MACE-MPA-0 (machine-learned potential) run on Ir5Sn2 (space group P4/mmm) finished: lowest zone-center optical phonon frequency (negative if imaginary) = 54.16 cm^-1
optPBE-vdW run on W3Mo3Pt2 (space group P-4m2) finished: density of states within about 0.2 eV of the Fermi energy = 0.848 states/eV per atom
HSE06+D3 run on In4Ga2Se5S (space group P3m1), -2.4% uniaxial strain along [1-100] finished: a-axis length = 3.838 Å, density ρ = 5.207 g/cc, average nearest-neighbor distance = 2.542 Å, shortest S nearest-neighbour distance = 2.504 Å, longest S bond length in the first coordination shell = 2.517 Å
HSEsol run on W5RuNi2 (space group No. 115) finished: calculated band gap = 0.00 eV
PBEsol run on PdIn5 (space group P4/mmm), +1.5% uniaxial strain along [110] finished: V/N = 24.8 A^3/atom
PBEsol+D3 run on As4GeS8 (space group No. 216), pressure: 4.5 GPa finished: calculated band gap = 0.41 eV
TM run on CrCo7 (space group No. 187) (remark: doubtful) finished: density of states within about 0.2 eV of the Fermi energy = 0.840 states/eV per atom, spin polarization ratio near the Fermi energy = -52.41 %, largest local magnetic moment (spin contribution) = 2.045 μB
SG4 run on MgHg4Zn2S7 (space group Imm2) finished: effective mass of electrons = 0.07 mₑ
HSE06 run on Sc5Ir4Pd (space group No. 123) finished: density of states within about 0.2 eV of the Fermi energy = 0.193 states/eV per atom
r²SCAN run on ZrRuAs (space group No. 157), at the lattice parameters of ZrRuP finished: density of states within about 0.2 eV of the Fermi energy = 0.594 states/eV per atom
r²SCAN run on Cd3Y4Fe2 (space group No. 10), at the lattice parameters of Mg3Y4Fe2 finished: average nearest-neighbor distance = 2.811 Å, average distance from the Cd site to its first coordination shell = 3.468 Å
vdW-DF3-opt1 run on vacancy-ordered double perovskite Cs2PtCl6 (space group Fm-3m), -0.8% uniaxial strain along [110] finished: V/N = 27.9 A^3/atom; vs lab value: unstrained Cs2PtCl6 (Fm-3m): volume = 29.35 Å³/atom (diffraction)